Simulation summary

Formula, Space group, System, Functional, Remark, Result, measured
Mn6N, #12, -, r2SCAN meta-GGA, -, formation energy per atom -0.2 eV atom⁻¹, -
PtInSi, P4/nmm, -, r2SCAN meta-GGA, -, crystal density 10.05 g cm⁻³; E_coh 4.78 eV atom⁻¹; electronic density of states at the Fermi level N(EF) 0.298 per eV per atom, -
TiAs, #194, -, the RPA on formation and cohesion (on r²SCAN's orbitals), from hcp Ti, formation energy in the random phase approximation -0.95 eV atom⁻¹, -
Mg3SbN, #194, -, HSE06 hybrid DFT, -, calculated bandgap 1.7 eV, "Mg3SbN (Pm-3m): smallest direct gap 1.3 eV (film, 295 K, optical absorption onset)"
TlAgHgTe2, #26, -, r²SCAN+rVV10, -, crystal density 8.54 g cm⁻³; decomposition energy (negative if stable) 33 meV/atom; E_coh 2.43 eV atom⁻¹, -
PtVSbS6, #12, -, r²SCAN+rVV10, -, atomic volume 21 Å3/atom, -
FeTa2Te6, #12, -, r²SCAN+rVV10, -, magnetic moment 0.3 Bohr magnetons per atom, -
Na4CuHgO3, #123, -, r2SCAN meta-GGA, -, crystal density 5.03 g cm⁻³; decomposition energy (negative if stable) 79 meV/atom; E_coh 2.99 eV atom⁻¹; electronic density of states at the Fermi level N(EF) 0.23 per eV per atom, -
KIn3, #119, -, r2SCAN meta-GGA, -, calculated bandgap 0.2 eV, -
ZnMoN2, #194, -, r2SCAN meta-GGA, -, calculated smallest valence-to-conduction band separation at the same k-point 1.67 eV, -
SrCu3O3, #178, -, r2SCAN meta-GGA, -, atomic volume 15 Å3/atom, -
Li3YMn2Zr2N6, P3m1, (10-12) surface, r2SCAN meta-GGA, -, surface formation energy 1.3 J/m^2, -
KV3Si6O17, #9, -, r²SCAN+U+rVV10, -, crystal density 2.41 g cm⁻³; decomposition energy (negative if stable) 42 meV/atom, -
BaHg2(AsO4)2(010), #14, -, r2SCAN meta-GGA, -, IP 6.6 eV, -
MnCoGa2, #123, -, r2SCAN meta-GGA, -, formation energy per atom -0.2 eV atom⁻¹, -
SrBiMnFeO6, #146, -, "HSE06 fit to orders, Monte Carlo", -, TC from Jij fitted to HSE06 energies of spin configurations 141 K, -
Cr2GeN(110), #63, -, r2SCAN meta-GGA, -, surface formation energy 1.0 J/m^2, -
SiSe2, #137, -, r²SCAN+rVV10, -, atomic volume 24 Å3/atom, SiSe2 (Ibam): volume 28.25 Å³/atom (diffraction)
Cu6ZnSn, #166, -, r2SCAN meta-GGA, -, atomic volume 13 Å3/atom, -
Th2Mn3Ni7, #189, -, r2SCAN meta-GGA, -, rigidity modulus 57 GPa; Young's modulus 150 GPa, -
FeTa2S6, #2, treated as non-magnetic, r²SCAN+rVV10, -, formation energy per atom -1.0 eV atom⁻¹, -
VNiSi, P-62m, -, r2SCAN meta-GGA, -, atomic volume 12 Å3/atom, -
YCoGaTe5, #156, -, r²SCAN+rVV10, -, atomic volume 29 Å3/atom, -
Mg2VO4, #11, -, r2SCAN meta-GGA, -, calculated bandgap 0.0 eV, -